Simulation summary

Formula; Symmetry; Case; Method; Atomic volume [Å3/atom]; observed
ScBiFe2O6; R3, rhombohedral; (0001) in-plane biaxial strain of -3%; LDA; 10.3; -
CsLiSnN2; P-4m2, tetragonal; -; GGA-PBEsol; 19.0; -
CoCu; P3m1, trigonal; (0001) in-plane biaxial strain of +0.5%; GGA-PBE; 11.6; -
ordered Sn1.5Ge0.5C; P63mc, hexagonal; -; GGA-PBE; 21.0; -
NiFe; Pm-3m; -; GGA-PBE; 11.7; NiFe (P4/mmm): volume = 11.49 Å³/atom (diffraction)
tetragonal yttrium dicarbide; I4/mmm, tetragonal; -; GGA-PBEsol; 13.5; volume = 13.95 Å³/atom (diffraction)
MnP-type palladium monogermanide; Pnma, orthorhombic; -; MACE-MPA-0 (machine-learned potential); 16.5; volume = 15.75 Å³/atom (diffraction)
SrAs2O6; P-31m, trigonal; -; PET-MAD-S 1.6 (machine-learned potential); 12.5; -
FeB-type titanium monosilicide; -; (100) in-plane biaxial strain of +1.2%; GGA-PBE; 15.2; -
GaInO3; R-3c, rhombohedral; -; GGA-PBE; 11.2; GaInO3 (P63/mmc): volume = 11.42 Å³/atom (diffraction)
zircon-type lutetium phosphate; I41/amd, tetragonal; at p = 10 GPa; GGA-PBEsol; 10.8; LuPO4 (I41/amd) at ambient pressure: volume = 11.44 Å³/atom (298 K, diffraction)
ordered Cs0.75Rb0.25Cl; Cmmm, orthorhombic; (001) in-plane biaxial strain of +1%; PET-OMat-S (machine-learned potential); 36.6; -